DFT (PBEsol) predicts that indium trifluoride (R-3c, No. 167) (-1.5% biaxial strain in the (0001) plane) has a mean atomic volume of 15 Å³/atom. Measurements on unstrained InF3 (R-3c) find a volume of 15.19 Å³/atom (diffraction). DFT (r2SCAN) gives BaLi4Sb2 (R-3m, No. 166) (+2.25% shear strain between [0001] and [11-20]) an average nearest-neighbor distance of 2.905 Å, a d_min(Li–first shell) of 2.768 Å and a maximum distance from Li to its first-shell neighbors of 3.207 Å. BEEF-vdW gives AlBa4Zn3 (Pmm2, No. 25) (+0.75% shear strain between [100] and [001]) an electronic density of states near the Fermi level (within about 0.2 eV) of 0.806 states/eV per atom. SCAN gives AsTe (Fm-3m, No. 225) a heat of formation of 0.1 eV/atom.